Calculated properties

PET-OMAD-S (machine-learned potential) predicts that HfSc3 (No. 187) (remark: without LO-TO splitting) has a top optical phonon of 174 cm-1.

CHGNet 0.3.0+D3(BJ) (machine-learned potential) gives indium(II) sulfide (No. 187) (on the lattice of InSe) (remark: without LO-TO splitting) a top optical phonon of 199 cm-1. As measured, unstrained InS (Pnnm) has a highest zone-centre phonon of 317.6 cm⁻¹ (single crystal, 300 K, Raman scattering).

PET-OMat-S (machine-learned potential) predicts that ordered In0.875Ga0.125 (No. 65) (remark: without LO-TO splitting) has a top optical phonon of 113 cm-1.

Stillinger-Weber (force field) predicts that ordered Cd0.875Hg0.125S (No. 8) (remark: without LO-TO splitting) has a top optical phonon of 379 cm-1.

GGA-PBE gives ordered Mo0.5W0.5 (No. 123) (remark: without LO-TO splitting) a top optical phonon of 252 cm-1.

MACE-MPA-0 (machine-learned potential) predicts that MgZnSe2 (P3m1) (remark: without LO-TO splitting) has a top optical phonon of 300 cm-1.

SevenNet-l3i5 (machine-learned potential) gives ordered Ta0.5Nb0.5P (No. 44) (-0.8% biaxial strain in the (001) plane) (remark: without LO-TO splitting) a top optical phonon of 329 cm-1.

GGA-PBE gives C11b molybdenum digermanide (+1% biaxial strain in the (001) plane, other dimensions held) (remark: without LO-TO splitting) a top optical phonon of 254 cm-1.

SevenNet-l3i5 (machine-learned potential) predicts that Sn2HfRuO6 (No. 12) (remark: without LO-TO splitting) has a top optical phonon of 720 cm-1.

GGA-PBEsol predicts that a two-dimensional structure of bismuth sulphide (+3.6% biaxial strain in its plane) (remark: without LO-TO splitting) has a top optical phonon of 243 cm-1.

optB88-vdW predicts that ZnSnN2 (R-3m) (remark: without LO-TO splitting) has a top optical phonon of 532 cm-1.

GGA-PBE predicts that NiTi austenite (remark: without LO-TO splitting) has a top optical phonon of 204 cm-1.

PET-OMAD-S+D3(BJ) (machine-learned potential) predicts that NaPSeTe (No. 156) (remark: without LO-TO splitting) has a top optical phonon of 368 cm-1.

GGA-PBEsol predicts that Sc2Te3 (C2/c) (+2% biaxial strain in the (001) plane) (remark: without LO-TO splitting) has a top optical phonon of 225 cm-1.

PET-OMAD-S (machine-learned potential) predicts that a two-dimensional structure of gallium monotelluride (remark: without LO-TO splitting) has a top optical phonon of 276 cm-1.

PET-OMAD-S (machine-learned potential) predicts that TaSiAs (No. 129) (remark: without LO-TO splitting) has a top optical phonon of 417 cm-1. Measurements on TaSiAs (P4/nmm) find a highest zone-centre phonon of 420 cm⁻¹ (nanostructure, Raman).